DFT results

As measured, unstrained PdCo (alloy, Fm-3m) has a saturation moment per atom of 1.165 μB (magnetic induction). PBEsol predicts that PdCo (Pmma, no. 51) (-1.5% biaxial strain in the (001) plane) has a total magnetic moment per atom of 1.11 μB/atom.
PBEsol gives Ga2NiCo4Ir (R-3m, no. 166) a total magnetic moment per atom of 0.78 μB/atom.
HSE06 gives Co2MnCrZr2 (Cmcm, no. 63) (-1.5% biaxial strain in the (100) plane) (remark: doubtful: it relaxed to a cell whose proportions differ from the given one's by over 8%) a total magnetic moment per atom of 1.40 μB/atom.
r2SCAN predicts that AlNi8 (I4/mmm, no. 139) has a total magnetic moment per atom of 0.46 μB/atom.